MACE-MPA-0 (machine-learned potential) run on Cu3Co4Ge2 (space group P-3m1) finished: cell volume per atom = 11.7 Å³/atom
TM run on SnGe (space group P63mc) (remark: doubtful: the cell isn't fully relaxed) finished: cell volume per atom = 28.2 Å³/atom
r²SCAN run on Cd2HgTe3 (space group P-4m2) finished: cell volume per atom = 35.3 Å³/atom
SOGGA11-X run on Ca4LiB3N6 (space group Im-3m, no. 229) finished: cell volume per atom = 12.9 Å³/atom; vs expt.: volume 12.86 Å³/atom (diffraction)
SevenNet-l3i5+D3(BJ) (machine-learned potential) run on Y2SeO5 (space group Aem2, no. 39) finished: cell volume per atom = 14.5 Å³/atom
r²SCAN run on AlGa2B2As5 (space group R3m, no. 160) finished: cell volume per atom = 19.1 Å³/atom
MS0 run on CuLa2 (space group I4/mcm, no. 140) finished: cell volume per atom = 27.9 Å³/atom
PBEsol run on HfS2 (space group Pca21, no. 29) finished: cell volume per atom = 19.1 Å³/atom
r2SCAN+D3(BJ)+SOC run on Ag5Sr (space group F-43m, no. 216), at 1 GPa finished: cell volume per atom = 20.1 Å³/atom; vs expt.: Ag5Sr (P6/mmm) at ambient pressure: volume 21.29 Å³/atom (diffraction)
r²SCAN run on Mn2CdNAs (space group Cmcm, no. 63) (remark: doubtful: it relaxed to a cell whose proportions differ from the given one's by over 8%) finished: cell volume per atom = 15.8 Å³/atom
rVV10 run on FeC2N2S2 (space group C2/m, no. 12) (remark: not the ground state) finished: cell volume per atom = 16.6 Å³/atom; vs expt.: volume 16.92 Å³/atom (10 K, diffraction)
PBEsol run on Zn2InBaGe (space group Imm2, no. 44) finished: cell volume per atom = 22.7 Å³/atom